DFT results

We ran r²SCAN on RuZrSr2O6 (Fm-3m, no. 225) and found that its atomic volume is 13.1 Å3/atom.

When ZrRe3S4Te4 (R3m, no. 160) is calculated with HSE06, the DOS near E_F (about ±0.4 eV) is 0.286 states/eV per atom.

We ran rev-vdW-DF2 on Sn3Ge5Se8 (Cm, no. 8) (Cm chemical order, 75% hetero-pairs) and found that its computed direct gap E_g,dir is 0.709 eV.

We ran rVV10 on C8H10ClN3O (P-1, no. 2) and found that its wavenumber of the lowest-lying optical phonon at the Brillouin zone centre (negative if imaginary) is 44.36 1/cm.

When Au2SrBa3O (Cmme, no. 67) is calculated with PBEsol, the ρ_calc is 7.043 g/cm^3, the average nearest-neighbor distance ⟨d_NN⟩ is 2.842 Å, the cell parameter a is 7.151 Å, the b is 16.69 Å and the lattice constant c is 7.188 Å.

When VRh3 (P63/mmc) (on the lattice of VCu3) is calculated with r²SCAN, the average nearest-neighbor distance ⟨d_NN⟩ is 2.576 Å and the average distance from the Rh site to its 12 nearest neighbors is 2.605 Å.

When Sn4CaSr (P2/m, no. 10) (same cell size and shape as BaSrSn4) is calculated with r²SCAN, the average nearest-neighbor distance ⟨d_NN⟩ is 3.099 Å and the average distance from the Ca site to its 6 nearest neighbors is 3.391 Å.

We ran HSE06 on WSr3Se6 (C2/m, no. 12) and found that its computed direct gap E_g,dir is 0.625 eV.

We ran PET-MAD-S 1.6 (machine-learned potential) on Li2MgSiS4 (C2, no. 5) and found that its ΔE relative to the I-42m configuration is -8.955 meV per atom.

When PtRbO6I (P312, no. 149) is calculated with TPSSh, the computed E_g is 3.12 eV.

When Ca3SiO (Imma, no. 74) is calculated with HSE06, the cell parameter a is 6.654 Å, the b is 9.413 Å, the lattice constant c is 6.677 Å, the ρ_calc is 2.610 g/cm^3, the average nearest-neighbor distance ⟨d_NN⟩ is 2.510 Å and the shortest Si–neighbor distance in the first coordination shell is 3.095 Å. Experimentally, it has a = 6.67, b = 9.43, c = 6.67 Å (powder X-ray diffraction, on the paper's own axes).

When HfSn2O4 (P42/mbc, no. 135) is calculated with B3LYP, the computed direct gap E_g,dir is 3.457 eV, the Hill-averaged shear modulus G_H is 24.54 GPa, the Young's modulus (Voigt–Reuss–Hill average) is 64.53 GPa, the elastic modulus C11 is 67.15 GPa, the elastic modulus C12 is 56.87 GPa and the elastic modulus C13 is 29.48 GPa.

When Sn2Cu3Pd4 (C2/m, no. 12) (biaxial ε_∥ = +2%, (100) plane) is calculated with HSE06 (remark: doubtful), the strain energy per atom is 8.430 meV per atom.

We ran HSE06 on beta-tridymite SiO2 and found that its average electron effective mass is 0.60 m0. Experiment gives SiO2 (amorphous) an electron mass of 0.5 m_e (film, tunnelling effective mass, thermally grown thin oxide, Fowler-Nordheim tunnelling).

When CrB2 (R-3m, no. 166) (biaxial ε_∥ = -1.2%, (10-10) plane) is calculated with OFR2, the atomic volume is 7.6 Å3/atom. Measurements on unstrained CrB2 (P6/mmm) find a volume of 7.82 Å³/atom (diffraction).

We ran HSE06 on Re2Nb2STe7 (P3m1, no. 156) and found that its computed E_g is 0.00 eV.

We ran PBEsol on Mn3P (I-4) (-0.8% uniaxial strain along [001]) and found that its mean strain normal to the load axis is 0.239 %.

When Hf8Zn (I4/mmm) (at 1 GPa) is calculated with GAM, the computed E_g is 0.00 eV.

When Ca5PdCu4 (P4/mmm) (on the lattice of Ca5PdAg4) is calculated with PBEsol, the DOS near E_F (about ±0.2 eV) is 0.626 states/eV per atom.

We ran PBEsol on CsKBi3 (Fmmm) and found that its enthalpy of formation is -0.28 eV atom⁻¹.

When SnCdSSe (Pmm2, no. 25) (at 2 gigapascals) is calculated with HSE06, the computed E_g is 0.00 eV.

When Se2S (P1, no. 1) (biaxial ε_∥ = -3.6%, (001) plane) is calculated with r2SCAN+D3(BJ) (remark: doubtful), the m_h* (harmonic average over directions) is 0.772 m0.

We ran r2SCAN+rVV10 on AlNi2Mg (P4/mmm, no. 123) and found that its DOS near E_F (about ±0.2 eV) is 0.501 states/eV per atom and its mean Fermi speed is 4.844 10⁵ m/s.

When Pt2Fe3Rh2Ir (Fmmm, no. 69) is calculated with LDA, the DOS near E_F (about ±0.2 eV) is 0.925 states/eV per atom, the spin polarisation in the vicinity of the Fermi level is 6.40 % and the max. atomic spin moment m_s is 2.908 μB.

We ran LDA on InSiTe3 (C2/m, no. 12) and found that its computed E_g is 0.43 eV.

When AlTi5ZrP2 (Amm2, no. 38) is calculated with PET-OMAD-S (machine-learned potential), the bulk modulus is 129 GPa.

We ran HSE06 on GaIn4As4P (R3m, no. 160) and found that its computed E_g is 0.37 eV.

When BaMg2Si2O7 (C2/c) (+1.5% biaxial strain in the (001) plane) is calculated with r²SCAN, the computed direct gap E_g,dir is 5.419 eV.

When Hf3PAs (Cmcm, no. 63) is calculated with SevenNet-l3i5 (machine-learned potential) (remark: doubtful: it relaxed to a cell whose proportions differ from the given one's by over 8%), the Hill-averaged shear modulus G_H is 39.82 GPa, the Young's modulus (Voigt–Reuss–Hill average) is 107.3 GPa, the polycrystalline Poisson's ratio ν (Hill average) is 0.347, the longitudinal sound velocity v_l (polycrystalline) is 3.966 km s⁻¹, the transverse elastic wave velocity in the polycrystal is 1.921 km s⁻¹ and the Debye temperature Θ_D from the average sound velocity is 237.8 K.

We ran HSE06 on As2O5 (C2/c) and found that its computed direct gap E_g,dir is 4.077 eV.

When Pt4CaSrSb4 (P4mm, no. 99) (biaxial ε_∥ = +4.5%, (001) plane) is calculated with PBEsol+SOC, the computed E_g is 0.00 eV.

When KCsS (Pnma, no. 62) is calculated with r²SCAN, the bulk modulus is 20 GPa.